Simulation summary

Crystal & Symmetry & Case & lab value & Method & Remark & Result \\
\hline
CaFeOS & Cmc2$_1$ & - & CaFeOS (P63mc): volume = 17.29 Å³/atom (293 K, diffraction) & r²SCAN & - & volume 17 Å³ per atom \\
Hf$_2$SnS$_4$Se$_2$ & P$\bar{3}$m1 & - & - & MACE-MPA-0+D3(BJ) (machine-learned potential) & - & formation energy -1.3 eV per atom \\
Nb$_5$In & P4/mmm & (001) biaxial strain, ε = +2.4% & - & DFT-LDA & - & density of states within about 0.2 eV of the Fermi level 0.778 states/eV per atom \\
La$_2$Pd$_2$Si & Immm & - & - & r2SCAN+SOC & - & calculated band gap 0.0 eV \\
NiCuIn & F-43m & - & - & PET-OMat-S (machine-learned potential) & without LO-TO splitting & highest zone-center phonon frequency 209 cm⁻¹ \\
Ta$_2$Ti$_3$Ir & R$\bar{3}$m & - & - & HSE & - & volume 17 Å³ per atom \\
CuAgSiSe$_3$ & P2$_1$ & - & - & HSE & - & mean distance from Cu to its 4 nearest neighbours 2.445 Å; mean distance from Ag to its 4 nearest neighbours 2.669 Å \\
CsRbK$_4$Te$_2$H$_2$ & I4/mmm & - & - & DFT-LDA & doubtful: the cell and its end members may not have kept one structure & energy of mixing from RbK2TeH and CsK2TeH in the P4/mmm structure -0.113 meV/atom \\
Zn4TeSe3 & Cm & - & - & MACE-MPA-0 (machine-learned potential) & doubtful: this method may have relaxed the cell to another structure than the given one & volume 29 Å³ per atom \\
MgCd$_3$S$_3$Se & P3m1 & under an applied pressure of 1 GPa & - & r²SCAN & - & volume 25 Å³ per atom \\
Pt$_7$Ag & Fm$\bar{3}$m & same cell size and shape as Pt$_7$Ni & - & GGA-PBEsol & doubtful & density of states within about 0.2 eV of the Fermi level 1.239 states/eV per atom \\
Ca2Al2Se5 & P-3m1 & +0.5% biaxial strain in the (0001) plane & - & HSE06+D3 & - & volume 26 Å³ per atom \\
In$_2$Ga$_2$Al$_2$Sb$_5$As & P1 & - & - & SCAN0 & - & calculated band gap 1.6 eV \\
Au$_3$AlGa$_2$O$_6$ & C2/m & - & - & GGA-PBEsol & - & shear modulus (Hill average) 64.14 GPa; Young's modulus (Hill average) 172.0 GPa; Poisson's ratio (Hill average) 0.341; longitudinal speed of sound in a polycrystal 5.122 km/s; transverse speed of sound in a polycrystal 2.516 km/s \\
Ta$_2$Sn$_2$S$_7$Se & P3m1 & uniaxial strain ∥ [11$\bar{2}$0]: +0.75% & - & r2SCAN+D3(BJ) & - & lowest optical phonon at the zone centre (negative if imaginary) 17.45 cm⁻¹ \\
NiPd5 & Cmmm & - & - & HSE & doubtful: the run may have ended in a false, metastable or unconverged electronic or spin state & lowest optical phonon at the zone centre (negative if imaginary) -185.2 cm⁻¹ \\